Simulation summary

Formula; Space group; System; Theory; Remark; Result; experimental value
Au2InSb; Pm; uniaxial strain ε = -1.5% along [010]; HSE06; doubtful: it relaxed to a cell whose proportions differ from the given one's by over 8%; "density of states within about 0.2 eV of the Fermi level 0.316 states/eV per atom; mean Fermi velocity 10.35 10⁵ m/s; energy relative to the unstrained cell 0.668 meV/atom; uniaxial stress, positive in tension -0.495 GPa"; -
Heusler TiCo2Al; Fm-3m; +3.6% biaxial strain in the (001) plane, other dimensions held; BLYP; -; "density of states within about 0.2 eV of the Fermi level 0.448 states/eV per atom; mean Fermi velocity 2.994 10⁵ m/s; spin polarisation near the Fermi level 90.45 %; largest spin moment on one atom 0.652 μB; energy relative to the unstrained cell 34.61 meV/atom; mean in-plane stress, positive in tension 11.20 GPa"; unstrained TiCo2Al (Fm-3m): ordered moment 0.35 μB (for Co)
AgSr2LiAs2; P-6m2; -; PBEsol; doubtful: the gap is so narrow that the bands may be inverted; mean electron effective mass 0.03 m_e; -
V2O; P-3m1; -; r²SCAN+SOC; -; calculated band gap 0.0 eV; -
Ge2SnTeS3; Cm; -; PET-OMAD-S (machine-learned potential); -; volume 24 Å³/atom; -
PbZnCu2S4; I-42m; -; LDA; -; density of states within about 0.2 eV of the Fermi level 0.289 states/eV per atom; -
Cs3SO4Br; P-43m; -; r²SCAN; -; lowest optical phonon at the zone centre (negative if imaginary) -43.72 cm⁻¹; -
AgRbF2; R-3m; -; PBEsol; -; "elastic constant C33 59.22 GPa; elastic constant C44 2.20 GPa; Poisson's ratio (Hill average) 0.411; longitudinal speed of sound in a polycrystal 2.395 km/s; transverse speed of sound in a polycrystal 0.930 km/s; elastic Debye temperature 107.5 K"; -